Simulation summary

[non-SCC DFTB (tight binding)] SiO2 (Fd-3m), +1.2% uniaxial strain along [111]: volume = 16.3 Å³/atom [experimental value: unstrained SiO2 (Fd-3m): volume = 15.04 Å³/atom (diffraction)]
[LDA] GeZn3O4 (P3m1): calculated band gap = 0.59 eV
[PET-OMat-S (machine-learned potential)] NiRuSi (F-43m, cubic): volume = 14.0 Å³/atom
[r²SCAN] CuGaTe2 (P4/mmm): formation energy = -0.08 eV/atom [experimental value: CuGaTe2 (I-42d): formation enthalpy = -168.2 kJ/mol]
[GGA-PBE] AlGa4TaTi4 (C2/m, monoclinic), +2% strain applied along the [001] axis: lattice constant a = 8.976 Å, lattice constant b = 3.946 Å, lattice constant c = 9.125 Å, density = 6.970 g/cm³, mean distance to the nearest neighbour = 2.803 Å, shortest distance from Ti to its first shell of neighbours = 2.792 Å
[PET-OMat-S (machine-learned potential)] TeZn (F-43m, cubic): longitudinal speed of sound in a polycrystal = 3.484 km/s, transverse speed of sound in a polycrystal = 1.855 km/s, elastic Debye temperature = 199.6 K [experimental value: longitudinal speed of sound = 3.8 km/s (298 K), Debye temperature = 225 K (from low-temperature elastic constants, on a single crystal)]
[PET-MAD-S 1.6 (machine-learned potential)] As5GaIn5Sb (P3m1, trigonal): formation energy = -0.33 eV/atom
[rSCAN] CoNiSn (P3m1, trigonal) (remark: doubtful: it includes the strain energy of another functional's geometry): formation energy = 0.05 eV/atom
[r²SCAN] MgO4Zn3 (Pm, monoclinic), [001], [100] shear strain component = +1.5%: calculated smallest direct gap = 1.823 eV [experimental value: Mg0.25Zn0.75O (alloy, wurtzite, P63mc): band gap = 3.8 eV (film, 300 K, optical absorption)]
[rev-vdW-DF2] Hf2Si2SeS (P4mm), +0.5% uniaxial strain along [001]: volume = 17.4 Å³/atom
[GGA-PBEsol] β-N4Sn3: lattice constant a = 8.833 Å, lattice constant c = 3.436 Å, density = 5.896 g/cm³, mean distance to the nearest neighbour = 2.030 Å [experimental value: N4Sn3 (γ, spinel, Fd-3m): density = 7.42 g/cm³]
[GGA-PBE] cuprite Cu2O, [001], [110] shear strain component = +4.5%: lowest optical phonon at the zone centre (negative if imaginary) = 68.60 cm⁻¹
[LDA] MgO6Sn5 (P4mm, tetragonal), +2.25% (001) biaxial strain: volume = 17.0 Å³/atom
[MACE-MPA-0 (machine-learned potential)] Co5Ge2Si3 (C2/m, monoclinic): volume = 11.2 Å³/atom
[r²SCAN] Ge2PdRu3Si2 (Pm, monoclinic): density of states within about 0.2 eV of the Fermi level = 0.402 states/eV per atom
[GGA-PBEsol] LaO9P3 (C2221, orthorhombic): lattice constant a = 8.637 Å, lattice constant b = 11.31 Å, lattice constant c = 7.410 Å, density = 3.450 g/cm³, mean distance to the nearest neighbour = 1.589 Å [experimental value: a = 8.648, b = 11.303, c = 7.397 Å (diffraction, on the paper's own axes); LaO9P3 (amorphous): density = 3.26 g/cm³ (melt-quenched glass)]
[GGA-PBE] Fe3MnNi4 (I4/mmm, tetragonal), +0.5% strain applied along the [001] axis: lattice constant a = 5.070 Å, lattice constant c = 7.145 Å, density = 8.269 g/cm³, mean distance to the nearest neighbour = 2.531 Å, shortest distance from Mn to its first shell of neighbours = 2.531 Å, longest distance from Mn to its first shell of neighbours = 2.535 Å
[GGA-PBE] IrO2 (P42/mnm), +2% uniaxial strain along [001]: lattice constant a = 4.511 Å, lattice constant c = 3.254 Å, density = 11.25 g/cm³, mean distance to the nearest neighbour = 1.980 Å, shortest distance from O to its first shell of neighbours = 1.980 Å, longest distance from O to its first shell of neighbours = 2.027 Å [experimental value: unstrained IrO2 (rutile, P42/mnm): a = 4.49, c = 3.14 Å; unstrained IrO2 (tetragonal, P42/mnm): density = 11.7 g/cm³ (298 K)]
[r²SCAN] TiSnS4 (I-4): electron effective mass = 0.68 m_e
[HSE06] S2W, 2D slab, biaxial in-plane strain ε = -1%: ionization potential = 6.16 eV
[PBE+rVV10L] Co3GePdSi3 (R3, rhombohedral), -1.2% strain applied along the [0001] axis: density of states within about 0.2 eV of the Fermi level = 0.437 states/eV per atom
[PET-OMat-S (machine-learned potential)] Pd4Se (P-421c): formation energy = -0.15 eV/atom
[GGA-PBE] Li2MgSb2O7 (I4/mmm): volume = 11.8 Å³/atom
[GGA-PBE] Ba2LaNbO6 (C2/m, monoclinic): calculated band gap = 3.13 eV